{"formula": "bismuth oxyselenide", "sg": "I4/mmm, No. 139", "case": "biaxially strained by +0.75% in the (001) plane", "xc": "PBE", "hole mass (harmonic mean over directions) [m_e]": 0.494, "expt.": "unstrained Bi2O2Se (I4/mmm): hole mass = 2.41 m_e (single crystal, longitudinal, ARPES)"}
{"formula": "SrCaW2O8", "sg": "I-4", "xc": "SCAN", "remark": "doubtful: it includes the strain energy of another functional's geometry", "formation energy [eV/atom]": -2.88}
{"formula": "zinc-blende ZnS", "sg": "F-43m", "case": "at 12 GPa", "xc": "PBEsol", "mean electron effective mass [m_e]": 0.19, "expt.": "ZnS (cubic, F-43m) at ambient pressure: electron mass = 0.34 m_e"}
{"formula": "Ta2RuAg", "sg": "I4/mmm", "xc": "PET-OMAD-S (machine-learned potential)", "bulk modulus [GPa]": 216}